Calculations on Co2Cu (P-3m1) with DFT-PBEsol yield a magnetic moment per atom of 1.05 μ_B/atom. Calculations on Fe5Co2PdNi2 (P4/mmm) (-0.75% uniaxial strain along [001]) with EAM (force field) (remark: doubtful: it relaxed to a cell whose proportions differ from the given one's by over 8%) yield an elastic strain energy of 0.082 meV atom⁻¹ and an applied uniaxial stress (σ > 0 for tension) of -0.309 GPa. Calculations on C16 Zr2Ni (+1.6% isotropic strain within the (001) plane) with DFT-PBE yield a unit cell dimension a of 6.606 Å, a c-axis lattice parameter of 5.149 Å, a density ρ of 7.128 g/cm3, a mean NN distance of 2.718 Å, a shortest center-to-vertex distance in the Ni coordination polyhedron of 2.575 Å and a longest Ni–neighbour distance in the first coordination sphere of 2.790 Å. In the lab, unstrained Zr2Ni (I4/mcm) shows a density of 7.234 g/cm³ (single crystal, 293 K). In the lab, unstrained Zr2Ni (CuAl2 type, I4/mcm) shows a = 6.47, c = 5.24 Å (X-ray diffraction). With rigid-ion Morse (force field), we obtain for ordered Sn0.5Ge0.5O2 (Cmmm) (+2.4% strain along [010], no Poisson relaxation) (remark: without LO-TO splitting) a highest optical phonon frequency at Γ of 885 cm⁻¹. With RPBE, we obtain for BaHgFeAs2 (F222) (remark: doubtful: it includes the strain energy of another functional's geometry) an E_f of -0.40 eV atom⁻¹. Calculations on infinite-layer CaCuO2 with DFT-PBEsol yield a C13 of 34.44 GPa, a C33 of 191.6 GPa, a C44 of 39.36 GPa, a Poisson's ratio (Hill) of 0.275, a longitudinal sound speed in the polycrystalline material of 6.859 km/s and an isotropic aggregate VS of 3.821 km/s. Calculations on S (P3_221) (+1.5% isotropic strain within the (0001) plane) with r2SCAN+D3(BJ) yield a unit cell dimension a of 7.650 Å, a c-axis lattice parameter of 4.352 Å, a density ρ of 2.172 g/cm3, a mean NN distance of 2.056 Å, a shortest center-to-vertex distance in the S coordination polyhedron of 2.053 Å and a longest S–neighbour distance in the first coordination sphere of 2.063 Å. As measured, unstrained S (orthorhombic, Fddd) has a density of 2.1 g/cm³. With EAM (force field), we obtain for PdFe (R-3m) (remark: without LO-TO splitting) a highest optical phonon frequency at Γ of 245 cm⁻¹. With DFT-PBE, we obtain for NaMo3Se3 (P63/m) a volume of 21.8 A^3/atom. Calculations on In2SbI (P6_3mc) (+2% biaxial (0001) strain at constant perpendicular cell length) with hybrid DFT (HSE06) yield a computed minimum direct band gap of 1.238 eV. With HSEsol, we obtain for Ba2HgFeS4 (P4/mmm) (+1% isotropic strain within the (110) plane) a computed electronic band gap of 0.00 eV. With SCAN, we obtain for NiAs-type ScTe (P6_3/mmc) an average DOS within approximately ±0.2 eV of the Fermi level of 0.759 states/eV per atom and an average vF of 3.131 10⁵ m/s. With MACE-MPA-0 (machine-learned potential), we obtain for ordered Sn0.25Si0.75O2 (Immm) (+1.5% isotropic strain within the (010) plane) an elastic strain energy of 7.662 meV atom⁻¹ and an average in-plane normal stress (+ tensile, − compressive) of 8.598 GPa. Calculations on SnSiO4 (F-43m) with AM05 (remark: without LO-TO splitting) yield a highest optical phonon frequency at Γ of 1053 cm⁻¹. Calculations on Mn3Al (I4/mmm) with optB86b-vdW yield an average DOS within approximately ±0.2 eV of the Fermi level of 0.994 states/eV per atom, an average vF of 2.510 10⁵ m/s, a spin polarization near the Fermi level of -47.85 % and a maximum site-projected spin moment of 2.450 μ_B. Calculations on YTi4Cu3O12 (Im-3) (-0.8% uniaxial strain parallel to [111]) with CHGNet 0.3.0 (machine-learned potential) yield an elastic strain energy of 0.343 meV atom⁻¹ and an applied uniaxial stress (σ > 0 for tension) of -1.392 GPa. Calculations on a 2D sheet of MoZrTaS6 with DFT (r2SCAN) (remark: doubtful) yield an electron work function of 5.69 eV. With PBE+D3(BJ), we obtain for Hg2OI (C2/c) a unit cell dimension a of 17.92 Å, a cell parameter along the b axis of 7.041 Å, a c-axis lattice parameter of 6.662 Å, a density ρ of 8.763 g/cm3, a mean NN distance of 2.384 Å and a conventional-cell β of 101.2 deg. In experiments on Hg2OI (C2/c), a = 17.603, b = 6.981, c = 6.701 Å (crystal structure determination, on the paper's own axes). With DFT-PBE, we obtain for CSi3 (Pmn2_1) (remark: without LO-TO splitting) a highest optical phonon frequency at Γ of 721 cm⁻¹. With GW (G₀W₀@PBEsol), we obtain for Sr2TlAsI2 (P-6m2) (+1.5% isotropic strain within the (0001) plane) a computed minimum direct band gap of 1.337 eV. Calculations on Mn2FeCuSb2 (R3m) with SCAN yield a magnetic moment per atom of 1.60 μ_B/atom. With DFT-PBE, we obtain for ordered V3As1.5P0.5 (Cmc2_1) a magnetic moment per atom of 0.00 μ_B/atom. With PBE+D3, we obtain for InBNP (P3m1) (-2.4% biaxial (0001) strain at constant perpendicular cell length) an elastic strain energy of 16.37 meV atom⁻¹ and an average in-plane normal stress (+ tensile, − compressive) of -8.270 GPa. Calculations on Mo3SnTe8 (Pmm2) with DFT (LDA) yield an average DOS within approximately ±0.4 eV of the Fermi level of 0.394 states/eV per atom. Calculations on Hf3Nb5N8 (Pmm2) with DFT (LDA) (remark: doubtful: it includes the strain energy of another functional's geometry) yield an E_f of -1.79 eV atom⁻¹. Calculations on GeSi2N4 (Cc) (-2% isotropic strain within the (001) plane) with HSE06@PBE yield a computed minimum direct band gap of 5.084 eV. Calculations on SnWS4 (P-6m2) with rVV10 (remark: without LO-TO splitting) yield a highest optical phonon frequency at Γ of 387 cm⁻¹. Calculations on Li2MgZrO4 (I-4m2) (+0.8% uniaxial strain parallel to [001]) with DFT (r2SCAN) yield a frequency of the lowest Γ-point optical mode (negative values denote imaginary frequencies) of -97.75 cm⁻¹, an ε∞ (isotropic average) of 3.709, a long-wavelength refractive index n∞ averaged over polarisation directions of 1.926 and a Δn (ne − no) of 0.034. Calculations on Y2Au2MgSn (P3m1) with DFT-PBE yield an E_f of -0.69 eV atom⁻¹. With DFT-PBE, we obtain for Y3Sc2In3N8 (Pm) (-1.5% uniaxial strain parallel to [010]) an elastic strain energy of 1.185 meV atom⁻¹ and an applied uniaxial stress (σ > 0 for tension) of -1.580 GPa. With SevenNet-l3i5 (machine-learned potential), we obtain for CaPbZr2O6 (Pmm2) a frequency of the lowest Γ-point optical mode (negative values denote imaginary frequencies) of 46.44 cm⁻¹. Calculations on SnZn3Te4 (P4/mmm) (at 1 GPa) with DFT (LDA) yield an average DOS within approximately ±0.2 eV of the Fermi level of 0.300 states/eV per atom.